First-principles data

* rhombohedral ScCdInO$_{4}$ [No. 160], P = 2.5 GPa: HSE06 hybrid DFT computed smallest direct gap 2.772 eV
* hexagonal Ag$_{4}$SrCS [No. 187]: DFT (PBEsol) formation energy 0.50 eV per atom
* tetragonal TlPbI$_{2}$Br [No. 123]: DFT (PBEsol) mean electron effective mass 0.14 electron masses
* Na2MgF4 [I4/mmm]: GW (G₀W₀@PBE) computed smallest direct gap 10.32 eV
* trigonal Zn$_{2}$PbTe$_{3}$ [No. 156]: rev-vdW-DF2 formation energy -0.29 eV per atom
* orthorhombic InBr [No. 63]: DFT (PBE) computed smallest direct gap 1.504 eV [experiment: smallest direct gap 2.33 eV (2 K, polarised reflection)]
* tetragonal CsGaO$_{2}$ [No. 123], same cell size and shape as TlGaO$_{2}$: rev-vdW-DF2 mean distance to the nearest neighbour 2.210 Å, mean distance from the Cs site to its 4 nearest neighbours 3.183 Å
* Ru2IrAg [Pmm2], +1% biaxial strain in the (001) plane: DFT (PBEsol) volume 14.5 Å³ per atom
* alpha-Zr [No. 194], +1.5% (10$\bar{1}$0) biaxial strain: PET-OMat-S (machine-learned potential) lowest optical phonon at the zone centre (negative if imaginary) 55.76 cm⁻¹
* rock-salt AlAs [No. 225]: r2SCAN meta-GGA bulk modulus 92 GPa [experiment: AlAs (zincblende, F-43m): bulk modulus 77 GPa]
* rhombohedral CSi$_{9}$ [No. 160]: PET-OMat-S (machine-learned potential) (remark: without LO-TO splitting) highest zone-center phonon frequency 730 cm⁻¹
* rhombohedral SnZnSe$_{2}$ [No. 166]: PET-OMat-S (machine-learned potential) (remark: without LO-TO splitting) highest zone-center phonon frequency 150 cm⁻¹
* trigonal Sn$_{5}$Si$_{3}$ [No. 156]: WC (remark: doubtful: it includes the strain energy of another functional's geometry) formation energy 0.18 eV per atom
* C [Fd-3m], at 12 GPa: r2SCAN meta-GGA lattice constant a 3.533 Å, density 3.618 g/cm³, mean distance to the nearest neighbour 1.530 Å, shortest distance from C to its first shell of neighbours 1.530 Å, longest distance from C to its first shell of neighbours 1.530 Å, change in volume -2.513 % [experiment: C (diamond, Fd-3m) at ambient pressure: a = 3.57 Å, density 3.515 g/cm³ (298 K)]
* orthorhombic PbBiFeTiO$_{6}$ [No. 44], -1.5% (100) biaxial strain, out-of-plane dimension fixed: r2SCAN meta-GGA net magnetic moment 0.50 μB per atom
* hexagonal Ni$_{4}$SiGe [No. 187], same cell size and shape as Pd$_{4}$SiGe: DFT (PBEsol) mean distance to the nearest neighbour 2.501 Å, mean distance from the Ni site to its first shell of neighbours 2.733 Å
* HfTiZr2Te8, sheet: r2SCAN meta-GGA (remark: doubtful: it includes the strain energy of another functional's geometry) formation energy -0.95 eV per atom
* Mn2FeNi9 [P4/mmm]: DFT (PBEsol) density of states within about 0.4 eV of the Fermi level 0.911 states/eV per atom, spin polarisation near the Fermi level -16.69 %, largest spin moment on one atom 3.304 μB
* tetragonal Sr$_{2}$CuO$_{4}$ [No. 139], +3% [001] uniaxial strain: vdW-DF (remark: doubtful) density of states within about 0.2 eV of the Fermi level 0.627 states/eV per atom
* orthorhombic ZrGeO$_{4}$ [No. 65]: DFT (PBEsol) static dielectric constant 24.4
* damiaoite (PtIn$_{2}$), +2% (001) biaxial strain: DFT (PBEsol) lowest optical phonon at the zone centre (negative if imaginary) 127.3 cm⁻¹
* CdZnSSe [Pmm2]: DFT-LDA elastic Debye temperature 249.8 K
* rhombohedral Pb$_{5}$SSe$_{2}$Te$_{2}$ [No. 160], +2.4% (0001) biaxial strain: PET-OMat-S (machine-learned potential) volume 32.1 Å³ per atom
* trigonal Te [P3121], -2% uniaxial strain along [1-100]: MACE-MPA-0+D3(BJ) (machine-learned potential) (remark: doubtful: it relaxed to a cell whose proportions differ from the given one's by over 8%) volume 30.7 Å³ per atom [experiment: unstrained Te (P3221): volume 33.77 Å³/atom (diffraction)]